{"compound": "Ga3AlAs2Bi2", "space_group": "#8", "method": "GGA-PBE", "enthalpy of formation [eV per atom]": -0.15}
{"compound": "rock-salt LuS", "space_group": "Fm-3m", "method": "r2SCAN+D4", "enthalpy of formation [eV per atom]": -2.21, "experiment": "formation enthalpy = -416.6 kJ/mol (powder, 298 K, Knudsen effusion mass spectrometry with Gibbs-Duhem integration)"}
{"compound": "Ir6Li6Zn2SnGe", "space_group": "Fmm2", "method": "PET-OMat-S (machine-learned potential)", "enthalpy of formation [eV per atom]": -0.26}
{"compound": "cubic BiF3", "system": "started as P-43m", "method": "SevenNet-0+D3(BJ) (machine-learned potential)", "enthalpy of formation [eV per atom]": -2.23, "experiment": "formation enthalpy = -904 kJ/mol (cubic)"}
{"compound": "HfGeSiO6", "space_group": "#3", "method": "SevenNet-l3i5 (machine-learned potential)", "enthalpy of formation [eV per atom]": -2.56}
{"compound": "ZrSi4C2Ge3", "space_group": "#160", "method": "rev-vdW-DF2", "enthalpy of formation [eV per atom]": 0.21}
{"compound": "LaPd2Ge3", "space_group": "#191", "method": "PET-OMat-S (machine-learned potential)", "enthalpy of formation [eV per atom]": -0.60}
{"compound": "TiNbC2", "space_group": "#166", "method": "GGA-PBE", "remark": "doubtful: it includes the strain energy of another functional's geometry", "enthalpy of formation [eV per atom]": -0.78}
{"compound": "TlNaNiF4", "space_group": "#107", "method": "vdW-DF-cx", "remark": "doubtful: it includes the strain energy of another functional's geometry", "enthalpy of formation [eV per atom]": -2.04}
{"compound": "RbB2C6", "space_group": "#38", "method": "GGA-PBE", "enthalpy of formation [eV per atom]": -0.08}
{"compound": "NiCoAl2", "space_group": "#160", "method": "r²SCAN", "remark": "doubtful: it includes the strain energy of another functional's geometry", "enthalpy of formation [eV per atom]": -0.08}
{"compound": "Sn2Ge3Si3", "space_group": "P3m1", "method": "optB86b-vdW", "remark": "doubtful: it includes the strain energy of another functional's geometry", "enthalpy of formation [eV per atom]": 0.11}